We ran PET-OMat-S (machine-learned potential) on tetragonal YSc2InN4 [I-4m2] (+1.6% uniaxial strain along [110]) and found that its energy relative to the unstrained cell is 2.760 meV/atom and its uniaxial stress, positive in tension is 4.302 GPa. When hexagonal ZrCo6Ge6 [P6/mmm] is calculated with PET-MAD-S 1.6 (machine-learned potential), the volume is 12.9 Å³/atom. As measured, it has a volume of 13.32 Å³/atom (diffraction). We ran PBEsol on Y2MnFeO6 [Fm-3m] and found that its density of states within about 0.2 eV of the Fermi level is 0.269 states/eV per atom, its spin polarisation near the Fermi level is -77.63 % and its largest spin moment on one atom is 3.346 μB. When Sr3Mn2O8 [R-3m] (on the lattice of Ba3Mn2O8) is calculated with r2SCAN, the calculated band gap is 1.64 eV.